First-principles data

## Ge3 Sn1 (P-4m2), (001) plane strained biaxially by -0.5%
PET-OMAD-S (machine-learned potential) results
mean atomic volume: 25.5 A^3/atom

## Al2 Ga1 In2 Sb5 (R3m), P = 1 GPa
r2SCAN+D3(BJ)-ATM results
mean atomic volume: 30.6 A^3/atom

## Cu5 Ge1 (Cmmm)
vdW-DF2 results
mean atomic volume: 14.1 A^3/atom

## Ge7 Sn1 (P-4m2)
HSE results
mean atomic volume: 24.4 A^3/atom

## Pb3 S4 Se2 Sn3 (P3m1), uniaxial [0001] strain of -1%
DFT-LDA results
mean atomic volume: 24.5 A^3/atom

## Ba1 In1 Pt1 Zn1 (R3m)
r2SCAN+SOC results
mean atomic volume: 26.6 A^3/atom

## MgCN2 (C2/m)
DFT-LDA results
mean atomic volume: 10.4 A^3/atom

## Ag2 Hg1 S4 Si1 (I-42m)
r²SCAN results
mean atomic volume: 22.4 A^3/atom

## Nb2Ni3 (Immm)
MACE-MPA-0 (machine-learned potential) results
mean atomic volume: 13.8 A^3/atom

## Nb2VCN2 (Amm2)
AM05 results
mean atomic volume: 10.1 A^3/atom

## Mg2STe (P3m1)
WC results
mean atomic volume: 27.5 A^3/atom

## Si4 Ti2 W1 Zr1 (Pm)
r²SCAN results
mean atomic volume: 15.2 A^3/atom

## Al1 Au4 In1 Sc6 (I4/mmm)
vdW-DF3-opt2 results
mean atomic volume: 19.7 A^3/atom

## Ag1 Al4 Au4 Sr2 Zn1 (C2/m), P = 0.5 GPa
HSE results
mean atomic volume: 21.1 A^3/atom

## wurtzite ZnO (P63mc), -1.2% biaxial strain in the (10-10) plane
GGA-PBEsol results
mean atomic volume: 11.7 A^3/atom
measured: unstrained ZnO (P63mc): volume = 11.90 Å³/atom (293 K, diffraction)

## Br1 Cd1 Cl2 K1 (P4/mmm)
rev-vdW-DF2 results
mean atomic volume: 29.9 A^3/atom

## InGa3P2Sb2 (P-4m2)
GGA-PBEsol results
mean atomic volume: 25.4 A^3/atom

## Ca2SnF8 (C2/m)
vdW-DF results
mean atomic volume: 15.0 A^3/atom

## InGa3Sb2As2 (R3m)
PET-OMAD-S (machine-learned potential) results
mean atomic volume: 27.0 A^3/atom

## Ga1 In1 N4 Sc2 (P4mm)
PET-MAD-S 1.6 (machine-learned potential) results
mean atomic volume: 11.2 A^3/atom

## Ge1 O4 Sn1 (I-4m2), P = 15 GPa
rigid-ion Morse (force field) results
mean atomic volume: 10.9 A^3/atom

## Ca2In4S7O (R3m)
SevenNet-0+D3(BJ) (machine-learned potential) results
mean atomic volume: 23.0 A^3/atom

## Ge1 Ni1 Pd1 (P4/nmm), uniaxial [001] strain of -1%
r2SCAN+rVV10 results
mean atomic volume: 13.3 A^3/atom

## C3 Si2 W1 (Imm2), uniaxial [001] strain of -0.75%
GGA-PBEsol results
mean atomic volume: 11.1 A^3/atom